Calculated properties

Task: estimate the PET-OMat-S (machine-learned potential) result for La2RhGe [Amm2].
Answer: volume 25.6 Å³/atom

Q: What does PBEsol+D3(BJ) give for GaAl3AsSb3 [P3m1] (+2.4% uniaxial strain along [0001])?
A: The volume is 27.1 Å³/atom.

Q: What does r²SCAN+D3(BJ) give for ZrSe2I2 [C2/m] (-1% biaxial strain in the (001) plane)?
A: The volume is 32.2 Å³/atom.

Q: What does SevenNet-0 (machine-learned potential) give for La3FeRu2Co6 [C2/m]?
A: The volume is 18.1 Å³/atom.

Task: estimate the HISS result for Ta3ZrVN5 [P3m1].
Answer: volume 10.4 Å³/atom

Task: estimate the MACE-MPA-0 (machine-learned potential) result for Fe₉AlZn₂ [P3̄m1, #164].
Answer: volume 12.1 Å³/atom

Q: What does r²SCAN give for Mg₃CdGe₈ [R3̄m, #166]?
A: The volume is 21.3 Å³/atom.

Q: What does r²SCAN give for Ga₄AlAs₃N₂ [C2, #5] (at 12 GPa)?
A: The volume is 15.7 Å³/atom.

Task: estimate the PBEsol result for Cu₃AgCl₄ [I4̄2m, #121] (biaxial ε_∥ = -1.6%, (001) plane).
Answer: volume 19.9 Å³/atom

Task: estimate the AM05 result for Zr3VN4 [Pmm2].
Answer: volume 10.9 Å³/atom

Task: estimate the PBEsol result for RbK₄F₅ [C2/m, #12].
Answer: volume 19.4 Å³/atom

Q: What does HSE06 give for Mo₂RuNi [P4/mmm, #123]?
A: The volume is 13.5 Å³/atom.

Task: estimate the PBEsol result for NiGe [P4/nmm, #129] (biaxial ε_∥ = -1.5%, (110) plane).
Answer: volume 12.5 Å³/atom
As measured, unstrained NiGe (Pnma) has a volume of 13.40 Å³/atom (diffraction).

Task: estimate the HSE06 result for AgCuBi [I4mm, #107].
Answer: volume 20.1 Å³/atom

Task: estimate the PBEsol result for MnRu₄Ga₃ [R3̄m, #166] (remark: not the ground state).
Answer: volume 13.2 Å³/atom

Task: estimate the HSE06 result for rutile NbO₂.
Answer: volume 11.6 Å³/atom
Measurements on NbO2 (I41/a) find a volume of 11.59 Å³/atom (diffraction).

Task: estimate the HSE06 result for TiPdAs [P6̄2m, #189] (remark: doubtful).
Answer: volume 15.8 Å³/atom

Q: What does r²SCAN give for Na₂TlInF₆ [R3, #146]?
A: The volume is 15.9 Å³/atom.

Task: estimate the HSE06 result for Sn₄PbS₂Se₃ [Imm2, #44] (at 3 GPa).
Answer: volume 25.2 Å³/atom

Q: What does PET-MAD-S 1.6 (machine-learned potential) give for LaGaAl₃ [I4mm, #107]?
A: The volume is 20.4 Å³/atom.

Task: estimate the rVV10 result for 1T-VSe2 [P-3m1].
Answer: volume 20.8 Å³/atom

Q: What does LDA give for WAl [P4/nmm, #129]?
A: The volume is 14.9 Å³/atom.

Task: estimate the r²SCAN+rVV10 result for Sn2AlNbO6 [Pmm2].
Answer: volume 12.5 Å³/atom

Q: What does r²SCAN give for Al₃In₅ [Amm2, #38]?
A: The volume is 22.8 Å³/atom.